crystal	symmetry	case	method	remark	result	experiment
ClMnO₃Sr₂	P4/nmm	-	DFT-r2SCAN	-	average volume per atom 15.7 Å^3/atom	volume = 15.60 Å³/atom (diffraction)
CCoLa₂(001)	Immm	La-terminated, with CoC beneath	r²SCAN+rVV10	-	outward displacement of the outermost La atoms relative to the slab centre -0.04 Å	-
baddeleyite-type HfO₂	-	aluminum atom occupying a hafnium lattice site next to hydrogen at an interstitial site (Al_Hf–Hᵢ)	DFT-HSE06	-	pairing energy (isolated defects minus complex) for Fermi level in the middle of the gap 0.79 eV; pairing energy (isolated defects minus complex) for Fermi level at the conduction band minimum 0.03 eV; pairing energy (isolated defects minus complex) for neutral pair from neutral constituents 5.39 eV	-
8H-SZn	-	iron atom occupying a zinc lattice site (FeZn), 2b site (1/3, 2/3, 0.12)	r²SCAN with HSE06 band edges	-	zero-phonon transition energy for electron capture by the q = +1 defect 2.29 eV; d_FC (electron capture, initial charge state +1) 0.27 eV; ⟨ħω⟩ (e⁻ capture, initial q = +1) 36 meV; lower limit of the Huang-Rhys parameter for electron capture at q = +1 7.5; classical ΔE_b for nonradiative electron capture at charge +1 3.76 eV; emission maximum assuming radiative electron capture by a center of charge +1 2.02 eV	-
AlB₂	P6/mmm	dilute Ga impurity	DFT-r2SCAN	it replaces Al	enthalpy of dissolution per solute atom at saturation 1.56 eV; volume change of the host lattice 2.6 Å³ per solute atom	-
pre-perovskite PbTiO3	I4/m	Cl on O's site, site 8h at 0.26 0.55 0	r²SCAN with HSE06 band edges	-	donor level (+1/0) above E_v 2.80 eV; donor level (+1/0) below E_c 0.72 eV	-
Ca₆K₂O₁₅Si₄	P2/c	fluorine atom occupying an oxygen lattice site (FO), 4g site at (0.29, 0.49, 0.99)	r²SCAN with HSE06 band edges	-	transition level (+1/-1) above E_v 5.50 eV; transition level (+1/-1) below E_c 1.16 eV	-
S₅Ta₃(001)	P1	Ta-terminated, with S and S beneath	DFT-r2SCAN	-	work function 4.24 eV	-
AsBa₂NZn(101̄)	P2₁/m	As-terminated, with Ba beneath, from the bulk band edges	r²SCAN+rVV10	-	valence band maximum below the vacuum level 3.12 eV	-
UAu2Al	Pnma	(001) surface, ending in 2 Au over UAl	DFT-r2SCAN	-	m_loc of the uppermost U sites 2.71 Bohr magnetons	-
La3Nb8O24	C2/m	(001) surface, ending in half a plane of O over 4 Nb	DFT-r2SCAN	-	work function 5.43 eV	-
Al₂O₅Si	Pnnm	aluminum-on-silicon antisite (AlSi)	DD-RSH-CAM	-	donor level (+1/0) above E_v 2.73 eV; donor level (+1/0) below E_c 6.66 eV; acceptor level (0/-1) above E_v 2.92 eV; acceptor level (0/-1) below E_c 6.48 eV	-
Y6Pt13Ga4	Im-3m	(110) surface, ending in Y2Pt3Ga2 over 2 Y and, on the other side, ending in 2 Y over 4 Pt	DFT-r2SCAN	-	mean E_surf 1.53 J/m²; mean direction-averaged surface stress (tensile positive) 1.9 N/m	-
CsAgCl2	Cmcm	interstitial Cl	r²SCAN+rVV10 with HSE06 band edges	further charges may be stable	acceptor level (0/-1) above E_v 1.72 eV; acceptor level (0/-1) below E_c 2.07 eV	-
YBiO4	P2/c	Cr on Bi's site	DFT-HSE06	further charges may be stable	donor level (+1/0) above E_v 1.87 eV; donor level (+1/0) below E_c 0.29 eV	-
ottemannite S₃Sn₂	-	selenium atom occupying a sulfur lattice site (SeS), Wyckoff 4c, x = 0.28, y = 0.25, z = 0.71, in the chemical potential limit that most favors the defect	r²SCAN+rVV10 with HSE06 band edges	-	defect formation energy of the +2 charge state for E_F at the valence band edge 0.59 eV; defect formation energy of the +1 charge state for E_F at the valence band edge 0.18 eV; defect formation energy of the 0 charge state for E_F at the valence band edge 0.05 eV; defect formation energy of the -2 charge state for E_F at the valence band edge 2.99 eV	-
alpha-quartz O₂Si	P3₂21	magnesium atom occupying a silicon lattice site next to hydrogen at an interstitial site (Mg_Si–Hᵢ)	DFT-r2SCAN	the host may rearrange around Mg_Si–H_i(+2); the host may rearrange around Mg_Si–H_i(+1)	double donor level (+2/+1) above E_v -0.32 eV	-
InLu₂(112̄0)	P6₃/mmc	InLu2-terminated, with InLu2 beneath	DFT-r2SCAN	-	outward displacement of the outermost In atoms relative to the slab centre -0.04 Å	-
Cu₂SSe₃SnZn	P1	fluorine atom occupying a sulfur lattice site (FS), in the growth environment that most promotes this defect	r²SCAN with HSE06 band edges	further charges may be stable	defect formation energy of the +1 charge state for E_F at the valence band edge 0.79 eV; defect formation energy of the -1 charge state for E_F at the valence band edge 2.05 eV	-
2H-Te₂W(0001)	P6₃/mmc	Te-terminated, with W beneath	r²SCAN+rVV10	-	outward displacement of the outermost Te atoms relative to the slab centre -0.01 Å	-
Nb5Ge3	I4/mcm	(110) surface, ending in half a plane of Ge over 2 Nb	DFT-r2SCAN	-	average surface stress (f_xx + f_yy)/2 (positive in tension) 3.3 N/m	-
Ti3VC4	Cmmm	(010) surface, ending in TiVC2 over Ti2C2	DFT-r2SCAN	-	work function 4.21 eV	-
rutile O₂Sn	P4₂/mnm	palladium atom occupying a tin lattice site (PdSn), in the growth environment that most promotes this defect	r²SCAN with HSE06 band edges	further charges may be stable	defect formation energy at mid-gap 1.15 eV	-
B₂Ca₃N₄	Pnnm	interstitial calcium (Caᵢ)	DFT-HSE06	further charges may be stable	double donor level (+2/+1) above E_v 3.45 eV; double donor level (+2/+1) below E_c 0.12 eV; donor level (+1/0) above E_v 3.54 eV; donor level (+1/0) below E_c 0.03 eV	-